Experimentally, unstrained Cu2MnSn (Fm-3m) has a volume of 14.72 Å³/atom (diffraction). Calculations on Cu<sub>2</sub>MnSn [No. 63] (-0.75% (100) biaxial strain) with DFT (r2SCAN) yield an atomic volume of 15 A^3/atom.
In experiments on NbOCl3 (P42/mnm) at ambient pressure, the volume is 23.40 Å³/atom (diffraction). With r2SCAN+D3(BJ), we obtain for NbOCl3 [P42/mnm] (at 1.5 GPa) an atomic volume of 21 A^3/atom.
With PET-OMAD-S (machine-learned potential), we obtain for Cd2Bi2S4IBr [Cm] (+3.6% biaxial strain in the (001) plane) an atomic volume of 26 A^3/atom.
With PET-MAD-S 1.6 (machine-learned potential), we obtain for AlBN<sub>2</sub> [No. 156] (uniaxial strain ∥ [11-20]: -3%) an atomic volume of 8 A^3/atom.
Calculations on CrCo<sub>3</sub>Si<sub>4</sub> [No. 146] with DFT (PBEsol) yield an atomic volume of 11 A^3/atom.
With PET-OMat-S (machine-learned potential), we obtain for ZrNbF6 [Fm-3m] (-1.5% biaxial strain in the (001) plane) an atomic volume of 19 A^3/atom.
With PBE+D3(BJ), we obtain for W<sub>2</sub>SSe<sub>3</sub> [No. 164] an atomic volume of 19 A^3/atom.
In experiments on Li2MgPb (Fm-3m), the volume is 19.49 Å³/atom (diffraction). Calculations on Li<sub>2</sub>MgPb [No. 194] with DFT (PBEsol) yield an atomic volume of 22 A^3/atom.